DFT results

InGaAlP$_{3}$ in No. 156, ε = -2.25% along [1$\bar{1}$00], all other strain components zero by PET-OMAD-S (machine-learned potential) (remark: without LO-TO splitting) → highest Γ-point phonon frequency 435 cm^-1
zinc-blende ZnO by PBEsol (remark: without LO-TO splitting) → highest Γ-point phonon frequency 385 cm^-1 [observed: ZnO (P63mc): highest zone-centre phonon 552 cm⁻¹ (the silent B1 mode, at 10 K, by inelastic neutron scattering, on a single crystal)]